First-principles data

titanium trisulfide in #11; PBE+D3(BJ); volume: 17.8 Å³ per atom [experiment: volume = 18.12 Å³/atom (293 K, diffraction)]
rhombohedral molybdenum disulfide, 2D sheet, 2 monolayers; PBE+D3(BJ); theoretical smallest direct gap: 1.703 eV
CdHg2Zn2Te5 in Cm; PET-OMat-S (machine-learned potential) (remark: without LO-TO splitting); highest zone-center phonon frequency: 165 cm⁻¹
rock-salt scandium nitride, (001) facet, 9.0 Å thick; GGA-PBE (remark: doubtful: the gap is so narrow that the bands may be crossed or inverted); theoretical band gap: 0.08 eV [experiment: bulk ScN (rock salt, Fm-3m): band gap = 1.2 eV (ARPES)]
CuInSSe in P3m1, Zr substituting for In, 1 in 9; DFT-LDA (remark: doubtful: it includes the strain energy of another functional's geometry); substitution energy: -1.01 eV
cubic sodium thioantimonate, (001) facet, 7.1 Å thick; r2SCAN meta-GGA; electron affinity: 3.99 eV
wurtzite InAs in P63mc, (10-10) surface, 3.7 Å film; PET-MAD-S 1.6 (machine-learned potential); surface energy: 0.43 J/m² [experiment: InAs (F-43m): surface energy = 0.43 J/m² (single crystal, (110) face, indentation)]
Sc₆InN₇ in #12, neutral vacancy on the nitrogen sublattice (site 2 of 4), 28-atom simulation cell; r2SCAN meta-GGA; theoretical widest gap near the Fermi level: 0.498 eV; theoretical gap between filled and empty levels: 0.000 eV
c-boron nitride, (110) facet, 7.7 Å thick; GGA-PBE; theoretical smallest direct gap: 3.051 eV [experiment: BN (hexagonal (layered), P63/mmc): smallest direct gap = 6.42 eV (film, 300 K, photocurrent excitation spectroscopy)]
silicon carbide in #166; non-SCC DFTB (tight binding); volume: 11.0 Å³ per atom [experiment: SiC (R3m): volume = 10.33 Å³/atom (diffraction)]
CoAgAs₄ in #166, (112̄0) facet, 8.4 Å thick; GGA-PBE; mean distance to the nearest neighbour: 2.436 Å; distance between the film's outermost nuclei: 6.809 Å; shortest distance between two atoms: 2.327 Å
Li₂F in #164; GGA-PBE; density of states within about 0.4 eV of the Fermi level: 0.133 states/eV per atom
HfSSe in #156, neutral sulfur self-interstitial, 27-atom simulation cell; r²SCAN+rVV10; theoretical widest gap near the Fermi level: 1.013 eV; theoretical gap between filled and empty levels: 1.013 eV
Sc₃AlN₄ in #12; GGA-PBEsol; formation energy: -1.86 eV per atom
Fe₃Pt, (111) surface slab, thickness: approx. 9 Å; GGA-PBE; density of states within about 0.2 eV of the Fermi level: 1.217 states/eV per atom; largest spin moment on one atom: 2.855 μB
MnFeCo2 in P4/mmm; GGA-PBE; net magnetic moment: 2.22 μB per atom
ScV₂N₂Br in #187, neutral vacancy on the nitrogen sublattice, 24-atom simulation cell; GGA-PBE; density of states within about 0.4 eV of the Fermi level: 0.729 states/eV per atom; net spin moment of the cell: 0.000 μB; largest spin moment on one atom: 0.000 μB
Ga3AsSb2 in I-4m2, (100) surface, 8.4 Å film; rSCAN; theoretical band gap: 0.66 eV
Ga₃Al₂P₅ in #8, neutral gallium-on-aluminum antisite defect (site 2 of 2), vs. pure elements, 30 atoms/cell; GGA-PBE; formation energy: 0.42 eV
Hf₃Nb₅C₂N₆ in #38; PET-MAD-S 1.6 (machine-learned potential); formation energy: -1.35 eV per atom
SnSi₇ in #6, neutral vacancy on the silicon sublattice (site 5 of 14), 32-atom simulation cell; r2SCAN meta-GGA; theoretical gap between filled and empty levels: 0.000 eV
ZrV2W3Si3 in Amm2; PET-OMat-S (machine-learned potential); bulk modulus: 203 GPa
SrCd₂As₂ in #164, neutral copper in an interstitial position, +1.2% biaxial strain in the (0001) plane of the ordered structure, 30-atom supercell, referenced to the pure elements; GGA-PBEsol (remark: doubtful); formation energy: 1.26 eV
HfZrCl₈ in #3; PBE+D3(BJ); density: 3.370 g/cm³; mean distance to the nearest neighbour: 2.388 Å; lattice constant a: 6.191 Å; lattice constant b: 7.373 Å; lattice constant c: 6.304 Å; β of the conventional cell: 108.7 °
HfSnO₄ in #11; GGA-PBEsol (remark: doubtful: it includes the strain energy of another functional's geometry); formation energy: -2.56 eV per atom
Hg₆ZnSeTe₆ in #160; MACE-MPA-0 (machine-learned potential); formation energy: -0.23 eV per atom
Ni3Sn2Sb2 in C2/m, (001) surface, 10.2 Å film; PW91; density of states within about 0.2 eV of the Fermi level: 0.559 states/eV per atom
MgO in Fm-3m; HSE06 hybrid DFT; theoretical smallest direct gap: 6.430 eV [experiment: band gap = 7.6 eV]
HfSTe in #156; GGA-PBE; density of states within about 0.2 eV of the Fermi level: 0.212 states/eV per atom; mean Fermi velocity: 3.816 10⁵ m/s
Sn₄Se₅S₃ in #8, 2D sheet, 1 layer thick; PBE+D3(BJ); formation energy: -0.33 eV per atom
MgCdZn₂O₄ in #156; GGA-PBEsol; lattice constant a: 3.316 Å; lattice constant c: 10.82 Å
Mg₂H₂O₃ in #164, nitrogen replacing oxygen (6-fold site), substituted fraction x = 1/12; HSE06@PBE; theoretical widest gap near the Fermi level: 2.271 eV; theoretical gap between filled and empty levels: 2.236 eV; net spin moment of the cell: 1 μB; largest spin moment on one atom: 0.275 μB